crystal & symmetry & system & theory & lowest photon energy hν with α ≥ 10 μm⁻¹ [eV] & optical reflectivity at a wavelength of 589 nm [%] & refractive index at 589 nm & absorption index k at 589 nm & refractive index at 193 nm & absorption index k at 193 nm & expt. \\
\hline
scandia (Sc₂O₃) & P6₃mc & at 12 GPa & DFT-PBEsol & 2.410 & 21.11 & 2.676 & 0.231 & 2.740 & 1.571 & Sc2O3 (cubic, Ia-3) at ambient pressure: refractive index = 1.9943 (at 589 nm) \\
LaScAl₂O₆ & P3̄m1 & +1.5% uniaxial deformation along [112̄0], cell otherwise fixed & GW (G0W0@r²SCAN) & 5.879 & 9.628 & 1.900 & 0.000 & 2.530 & 0.259 & - \\
LuCuO3 & Pbcm & +1.5% shear strain between [010] and [001] & DFT-HSE06 & 2.858 & 22.21 & 2.783 & 0.000 & 1.547 & 0.530 & - \\
LuGaCl6 & C2 & on the lattice of InGaCl6 & r²SCAN+D3(BJ) & 4.486 & 10.10 & 1.932 & 0.000 & 2.599 & 0.349 & - \\
CZGS (Cu₂ZnGeS₄) & Ama2 & (001) plane strained biaxially by -1% & DFT-PBEsol & 1.351 & 28.82 & 3.062 & 0.842 & 2.298 & 2.112 & unstrained Cu2ZnGeS4 (I-4): refractive index = 2.65 (at 886 nm, variable-angle spectroscopic ellipsometry) \\
cubic potassium niobium oxide & - & -1% [001] uniaxial strain & HISS & 4.453 & 14.56 & 2.234 & 0.000 & 2.378 & 1.304 & unstrained KNbO3 (Amm2): refractive index = 2.23 \\
InTeO₃H & P1̄ & - & DD-r²SCANH & 4.840 & 11.31 & 2.014 & 0.000 & 2.430 & 0.820 & - \\
epsilon-Bi2O3 & Pccn & - & DD-RSH-CAM & 4.609 & 14.66 & 2.241 & 0.000 & 2.634 & 1.332 & Bi2O3 (P21/c): refractive index = 2.45 (at 589 nm) \\